1. monoclinic zirconia: PBEsol lattice constant a 5.131 Å, lattice constant b 5.215 Å, lattice constant c 5.297 Å, density 5.856 g/cm³, mean distance to the nearest neighbour 2.084 Å, β of the conventional cell 99.58 °; vs experiment: a = 5.151, b = 5.212, c = 5.317 Å (high-resolution neutron powder diffraction, on the paper's own axes), density = 5.73 g/cm³ (monoclinic, free from Hf)
2. BaNi2Ge (P63/mmc): r²SCAN lattice constant a 4.133 Å, lattice constant c 11.09 Å, density 6.627 g/cm³, mean distance to the nearest neighbour 2.578 Å, shortest distance between two atoms 2.408 Å
3. Bi2 Fe1 Mg1 O6 (R3), substitutional Ca impurity at the Mg site (Ca_Mg), 1 in 4: r²SCAN lattice constant a 5.604 Å, lattice constant c 13.97 Å, mean distance from the doped site to its 6 nearest neighbours 2.255 Å, change in volume per atom 3.619 %
4. PbSn4STe4 (I4/mmm): r²SCAN lattice constant a 4.455 Å, lattice constant c 31.48 Å
5. Pb4SnSSe4 (R3m): HSE06 lattice constant a 4.313 Å, lattice constant c 52.83 Å, density 7.582 g/cm³, mean distance to the nearest neighbour 3.036 Å, shortest distance between two atoms 2.948 Å
6. Cu1 F6 Li1 Na1 (P312): r²SCAN lattice constant a 5.001 Å, lattice constant c 4.882 Å, density 3.258 g/cm³, mean distance to the nearest neighbour 1.893 Å, shortest distance between two atoms 1.822 Å
7. δ-AuSn (P63/mmc), Ag substituting for Au, 12.5% Ag: r²SCAN lattice constant a 4.360 Å, lattice constant c 5.604 Å, mean distance from the doped site to its 8 nearest neighbours 2.874 Å, change in volume per atom 0.093 %
8. TiAl2 (I41/amd): r²SCAN lattice constant a 3.950 Å, lattice constant c 24.16 Å; vs experiment: a = 3.971, c = 24.313 Å (r-TiAl2, HfGa2 type)
9. Mo5 W3 (Pmm2), substitutional Cr impurity at the Mo site (Cr_Mo) (site 4 of 5), 5% Cr: r²SCAN lattice constant a 3.148 Å, lattice constant b 4.457 Å, lattice constant c 8.909 Å, mean distance from the doped site to its 8 nearest neighbours 2.703 Å, change in volume per atom -0.712 %
10. CsCuF3 (I4/mcm): r²SCAN (remark: doubtful: two programs disagree under PBEsol) lattice constant a 6.472 Å
11. Br3 Cs1 Zn1 (C2/m): HSE06 lattice constant a 12.74 Å, lattice constant b 10.29 Å, lattice constant c 5.887 Å, density 3.771 g/cm³, mean distance to the nearest neighbour 2.673 Å, β of the conventional cell 91.75 °
12. MgCd2HgS4 (I-42m), Cu substituting for Mg, 1 in 4: r²SCAN lattice constant a 5.772 Å, lattice constant c 11.72 Å, mean distance from the doped site to its 4 nearest neighbours 2.299 Å, change in volume per atom -1.640 %
13. Cr3C2 (chrome carbide) (Cmcm), substitutional Si impurity at the C site (Si_C) (6-fold site), 1 in 12: r²SCAN lattice constant a 2.846 Å, lattice constant b 9.300 Å, lattice constant c 6.967 Å, mean distance from the doped site to its 6 nearest neighbours 2.200 Å, change in volume per atom 4.564 %
14. In1 S2 Sb1 (R-3m): r²SCAN lattice constant a 3.725 Å, lattice constant c 24.90 Å, density 5.005 g/cm³, mean distance to the nearest neighbour 2.624 Å, mean distance from Sb to its 2 nearest neighbours 2.680 Å
15. Co4 Fe1 (P-6m2): PBEsol lattice constant a 2.447 Å, lattice constant c 19.98 Å
16. 1T-zirconium ditelluride (P-3m1), substitutional Na impurity at the Zr site (Na_Zr), 1 in 9: r2SCAN+D3(BJ) lattice constant a 4.014 Å, lattice constant c 6.592 Å, mean distance from the doped site to its 6 nearest neighbours 3.057 Å, change in volume per atom -0.489 %